First-principles data

hexagonal zinc telluride [P6222]; DFT-PBEsol; theoretical band gap: 0.45 eV; vs expt.: ZnTe (cubic, F-43m): band gap 2.26 eV (300 K)
AuCu3-type ScIn3 [Pm-3m]; revPBE; theoretical band gap: 0.00 eV
tetragonal Cd2SnMgO4 [P4mm], at 5 GPa; HSE03; theoretical band gap: 1.06 eV
trigonal PtSn2 [P31m]; DFT (r2SCAN); theoretical band gap: 0.00 eV
monoclinic Ga6P5As [Cm]; DFT (r2SCAN); theoretical band gap: 0.93 eV
orthorhombic Ga4Sb3Bi [Pmm2]; DFT (LDA); theoretical band gap: 0.00 eV
Ta2Mo3Co3 [Amm2]; DFT-PBEsol; theoretical band gap: 0.00 eV
tetragonal Rb2CuBiF6 [P4/mmm], on the lattice of K2CuBiF6; PBE+D3; theoretical band gap: 0.00 eV
cubic CaTiO3 [Pm-3m], at 3 GPa; DFT-PBEsol; theoretical band gap: 1.91 eV; vs expt.: CaTiO3 (Pnma) at ambient pressure: band gap 3.5 eV (powder)
Ga2AlPSb2 [Imm2]; rSCAN; theoretical band gap: 0.45 eV
rhombohedral ordered Mg0.25Cd0.125Zn0.625O [R3m], -0.75% biaxial strain in the (0001) plane; DFT-PBE; theoretical band gap: 0.34 eV
orthorhombic CoAg2Cu [Ama2], +1% uniaxial strain along [010]; DFT-PBEsol; theoretical band gap: 0.00 eV
Ga2AsBi [P-4m2], on the lattice of Ga2AsSb; DFT-PBEsol; theoretical band gap: 0.00 eV
InGaAl2P4 [R3m], +1.5% biaxial strain in the (10-10) plane; GW (G0W0@PBE); theoretical band gap: 1.72 eV
tetragonal In2CdSnO4 [P4mm]; hybrid DFT (HSE06) (remark: doubtful: the step to a band edge, which was taken from another method's bands, may not hold here); theoretical band gap: 0.48 eV
Ge3SSeTe [I4mm]; LDA (VWN); theoretical band gap: 0.26 eV
Cd7S3Se2Te2 [Imm2], +1% biaxial strain in the (010) plane, other dimensions held; PBE+D3(BJ); theoretical band gap: 0.41 eV
orthorhombic KLaHf2O6 [Amm2], started as Amm2; HSE06@PBE; theoretical band gap: 5.57 eV
hexagonal ordered YIn0.5Ga0.5O3 [P-6m2], +2% biaxial strain in the (0001) plane, other dimensions held; PBE0@PBE; theoretical band gap: 4.46 eV
orthorhombic Mg2ZnO3 [Immm]; revPBE; theoretical band gap: 2.71 eV
GaB3N2P2 [Imm2], -0.8% biaxial strain in the (010) plane; DFT (LDA); theoretical band gap: 0.98 eV
LiCuBr2, 2D form; PW91; theoretical band gap: 2.31 eV
Ge2SSe [Pmn21]; rev-vdW-DF2; theoretical band gap: 0.81 eV; vs expt.: Ge2SSe (alloy, Pnma): band gap 1.38 eV (polarised absorption and photoreflectance)
orthorhombic ordered BaZr0.5Ti0.5O3 [Pmm2], on the lattice of Pb2ZrTiO6; hybrid DFT (HSE06); theoretical band gap: 3.73 eV; vs expt.: unstrained BaZr0.5Ti0.5O3 (alloy, Pm-3m): band gap 3.3 eV (diffuse reflectance)
tetragonal ordered AlAs0.4Sb0.6 [I-4m2], +1% biaxial strain in the (001) plane; WC; theoretical band gap: 0.70 eV
antiperovskite Mn3ZnC [Pm-3m], no spin; PW91; theoretical band gap: 0.00 eV
tetragonal ZrMoC2 [P4/mmm], on the lattice of TaMoC2; WC; theoretical band gap: 0.00 eV
AgNO3 [R3c], +1% uniaxial strain along [0001]; DFT-PBEsol; theoretical band gap: 1.53 eV
trigonal SnPt2S6 [P-31m], -2% biaxial strain in the (0001) plane; GW (G0W0@PBE); theoretical band gap: 1.95 eV
monoclinic YScInN3 [C2/m], C2/m order with 71% unlike pairs; hybrid DFT (HSE06); theoretical band gap: 2.20 eV
InAlS3 [R3c], +2% biaxial strain in the (0001) plane; PBE0@PBE; theoretical band gap: 3.06 eV
trigonal selenium [P3221], -2.25% uniaxial strain along [11-20]; revPBE+D3; theoretical band gap: 0.48 eV; vs expt.: unstrained Se (hexagonal, P3121): band gap 1.79 eV (polycrystal, 298 K, indirect, from fit to absorption edge, photovoltaic absorption edge)